Calculated properties

Formula  Space group  Case  Functional  Remark  Result  expt.
GeSi₂  P3m1, #156  -  PW91  -  mean atomic volume 21 Å^3/atom  -
ZnO  F4̄3m, #216  -  PBEsol  without LO-TO splitting  highest Γ-point phonon frequency 385 cm-1  ZnO (P63mc): highest zone-centre phonon = 552 cm⁻¹ (the silent B1 mode, at 10 K, by inelastic neutron scattering, on a single crystal)
2H-AlP  -  -  PBEsol  -  mean atomic volume 20 Å^3/atom  -
Sn5GeSi10  P2  +2% biaxial strain in the (100) plane, other dimensions held  HSE06  -  calculated Eg 0.4 eV  -
wurtzite BN  -  biaxially strained by -3% in the (0001) plane  PBEsol  -  (0001) out-of-plane strain 0.344 %  -
Sn₂Ge₂SeS₂Te  Pm, #6  uniaxially strained by +1.6% along [001]  rev-vdW-DF2  -  electron effective mass m* 0.48 mₑ  -
pyrochlore La₂Ti₂O₇  -  -  PBEsol  -  mean atomic volume 13 Å^3/atom  La2Ti2O7 (P21): volume = 12.65 Å³/atom (diffraction)
WAs2  C2/m  -  PBE  -  minimum first-shell distance around As 2.471 Å; distance from As to its farthest first-shell neighbor 2.987 Å  -
TaNbRu2  P4/mmm  +1.6% biaxial strain in the (001) plane, other dimensions held  optB88-vdW  -  calculated Eg 0.0 eV  -
SrCuSb  P6₃/mmc, #194  biaxially strained by +1% in the (0001) plane  r²SCAN  -  unit cell dimension a 4.559 Å; cell length c 8.835 Å; crystal density 5.701 g/cc; average nearest-neighbour interatomic distance 2.900 Å; minimum first-shell distance around Sb 2.632 Å; distance from Sb to its farthest first-shell neighbor 2.632 Å  unstrained SrCuSb (P63/mmc): a = 4.52, c = 8.81 Å (single crystal, single-crystal X-ray photographs)
MgAg₃  P6₃/mmc, #194  -  PET-OMat-S (machine-learned potential)  -  lowest optical-branch frequency at the BZ center (negative for an imaginary mode) 66.95 cm-1  -
EuOs₂Si₂  Fddd, #70  -  PBE+U  -  mean atomic volume 20 Å^3/atom  -
ScBN₂  P3m1, #156  lattice fixed to that of AlBN₂  PBE  -  static dielectric constant ε0 16  -
HfSi₂O₆  C2, #5  -  PBE  -  mean atomic volume 15 Å^3/atom  -
CdMg₄O₅  I4̄m2, #119  +1.6% biaxial (001) strain at constant perpendicular cell length  r²SCAN  -  electron effective mass m* 0.40 mₑ  -
YAlO₃  Imma, #74  -  optB88-vdW  -  mean atomic volume 10 Å^3/atom  YAlO3 (P63/mmc): volume = 12.34 Å³/atom (diffraction)
TaSbBr  -  two-dimensional crystal  rVV10  doubtful  E_vac − EF 3.4 eV  -
Ti₂InN MAX phase  -  -  MACE-MPA-0 (machine-learned potential)  -  ΔHf -1.1 eV per atom  -
AgAuTe  Cmcm, #63  -  PBEsol  -  mean atomic volume 24 Å^3/atom  -
4H-SiC  -  7.5 GPa  PET-MAD-S 1.6 (machine-learned potential)  without LO-TO splitting  highest Γ-point phonon frequency 938 cm-1  SiC (3C (zinc blende), F-43m) at ambient pressure: highest zone-centre phonon = 797.5 cm⁻¹ (292 K, FTIR reflectance)
ZrTi₃O₈  Immm, #71  -  r²SCAN  -  unit cell dimension a 6.084 Å; length of lattice vector b 6.568 Å; cell length c 6.636 Å; crystal density 4.544 g/cc; average nearest-neighbour interatomic distance 1.966 Å; minimum first-shell distance around Zr 2.072 Å  -
PbRuO₃  Pm3̄m, #221  -  LDA  -  mean atomic volume 12 Å^3/atom  -
Li3FeN2  Ibam  -  rSCAN  -  net spin moment 0.4 μB/atom  -
ferroelectric LiTaO₃  R3c, #161  -  r²SCAN  -  bulk elastic modulus 134 GPa  bulk modulus = 126.36 GPa (trigonal, 298 K, adiabatic, Hill average of single-crystal elastic constants)
MgSc₂O₄  I4/mmm, #139  -  r²SCAN  -  crystal density 3.919 g/cc; average nearest-neighbour interatomic distance 1.890 Å; unit cell dimension a 3.727 Å; cell length c 10.87 Å; average Sc-site bond length (9 nearest neighbors) 2.467 Å  -
VWSi4  F222  -  MACE-MPA-0 (machine-learned potential)  -  mean atomic volume 13 Å^3/atom  -
BaSn₃O₄  Cm, #8  -  PBE  -  electron effective mass m* 0.51 mₑ  -
PdAgCuIn  P3m1, #156  -  PBEsol  -  density of states N(E) averaged over approximately EF ± 0.2 eV 0.374 states/eV per atom; Drude plasma energy ħω_p averaged over directions 6.612 eV; Drude ħω_p (ab-plane component) 6.613 eV; bare c-axis plasma frequency ωp,c 6.609 eV; direction-averaged ρλ 10.25 10⁻¹⁶ Ω m²; in-plane ρλ product 9.559 10⁻¹⁶ Ω m²  -
Ga₄TeSe₃  P3m1, #156  uniaxially strained by +2.4% along [112̄0]  vdW-DF-cx  doubtful: the gap is so narrow that the bands may be inverted  directional harmonic mean hole mass ⟨1/mh*⟩⁻¹ 0.112 mₑ  -
TlGaBi₂  P4/mmm, #123  -  rev-vdW-DF2  doubtful: the k-mesh, or the interpolation on it, may be too coarse  density of states N(E) averaged over approximately EF ± 0.2 eV 0.449 states/eV per atom; mean Fermi velocity ⟨vF⟩ 6.287 10⁵ m/s  -
ScMn4O8  P63mc  -  PBE+U  -  largest local magnetic moment (spin contribution) 4.510 μB  -
IrAl₃  R3̄m, #166  uniaxial ε_[11̄00] = -2.4%, ε⊥ = 0  LDA  -  calculated Eg 0.0 eV  -